Computed values

Compound; Symmetry; Case; Functional; Calculated Eg (direct) [eV]; lab value
MgZnO2; P4/nmm; at 1.5 GPa; r2SCAN meta-GGA; 3.826; MgZnO2 (alloy, P63mc): band gap = 4.5 eV (film)
cubic Cs₂NaAlF₆; -; biaxial ε∥ = +2%, (001) plane; DD-r2SCANH; 12.49; -
HgPbS₂; Cm; -; r2SCAN+rVV10; 1.529; -
α-TeO2; P41212; -3% biaxial strain in the (110) plane; WC; 2.772; unstrained TeO2 (alpha-TeO2 (paratellurite), P41212): smallest direct gap = 3.79 eV (powder, diffuse reflectance spectroscopy)